Computed values

* Cu4In3GaO8 (space group P-3m1): BLYP calculated lowest direct band-gap energy E_dir 0.980 eV
* CaPbHf₂O₆ (space group Imm2): DD-r2SCANH calculated lowest direct band-gap energy E_dir 5.325 eV
* Pb2TiSe2S2 (space group Fmm2): rVV10 calculated lowest direct band-gap energy E_dir 1.510 eV
* HgGa₂S₂Se₂ (space group C2), +4.5% [100]/[010] shear strain: ωB97X calculated lowest direct band-gap energy E_dir 6.384 eV
* SrNiSeO₆ (space group P312), external pressure of 6 GPa: SG4 calculated lowest direct band-gap energy E_dir 1.198 eV
* BaV₂PdO₈ (space group P3̄), (112̄0) in-plane biaxial strain of -2%: DD-RSH-CAM calculated lowest direct band-gap energy E_dir 4.538 eV
* ordered In₀.₅Ga₀.₅P (space group R3m): DFT-HSE06 calculated lowest direct band-gap energy E_dir 1.593 eV; vs lab value: In0.5Ga0.5P (alloy, F-43m): band gap = 1.9 eV (295 K)
* InAl₃AsSb₃ (space group Cm), external pressure of 1 GPa: DFT-PBEsol calculated lowest direct band-gap energy E_dir 0.377 eV
* Cd2PbS3 (space group P63mc): DFT-HSE06 calculated lowest direct band-gap energy E_dir 2.417 eV
* KScSe2 (space group R-3m), on the lattice of KScS2: r2SCAN+D3(BJ)-ATM calculated lowest direct band-gap energy E_dir 2.339 eV
* Ba2F2ClBr (space group P4mm): M11 calculated lowest direct band-gap energy E_dir 11.21 eV
* ilmenite-type LiNbO₃: DFT-r2SCAN calculated lowest direct band-gap energy E_dir 4.396 eV; vs lab value: LiNbO3 (R3c): smallest direct gap = 3.8 eV (single crystal, optical absorption)